DFT results

intermetallic MnRu2Sn [R-3m, No. 166] was studied in HSE06 hybrid DFT, where its average DOS within approximately ±0.4 eV of the Fermi level equals 0.420 states/eV per atom and its maximum local spin moment equals 4.079 μ_B. Experiment gives MnRu2Sn (Fm-3m) an ordered moment of 3.4 μB (for Mn, 15 K, neutron powder diffraction). Within DFT (PBEsol), intermetallic Pd5In [R32, No. 155] is found to have an elastic stiffness coefficient c33 of 286.6 GPa, an elastic stiffness coefficient c44 of 40.21 GPa, a Poisson's ratio from the Hill-averaged bulk and shear moduli of 0.366, a polycrystalline longitudinal elastic wave velocity v_l of 4.656 km/s, a transverse wave speed c_T in a polycrystalline solid of 2.141 km/s and a θ_D from elastic constants of 289.5 K. Within WC, A15 V3Ge (+2.4% strain along [110], no Poisson relaxation) is found to have an average DOS within approximately ±0.2 eV of the Fermi level of 1.536 states/eV per atom. Mg4IrCuGe2 [P-6m2] was studied in optB88-vdW, where its formation energy equals -0.30 eV atom⁻¹. Within HSE06 hybrid DFT, Cu5Ni [P4/mmm] is found to have a formation energy of 0.05 eV atom⁻¹. Within r²SCAN+rVV10, the francium osmium fluoride FrOsF6 [R-3, No. 148] is found to have a maximum local spin moment of 1.671 μ_B. Within PET-MAD-S 1.6 (machine-learned potential), LiCu3TiTe4 [P-43m] is found to have a bulk modulus B_0 of 39 GPa. Within HSEsol+SOC, the hafnium gallium selenide HfGaSe [P4/nmm, No. 129] is found to have a volume per atom of 18.3 Å³/atom.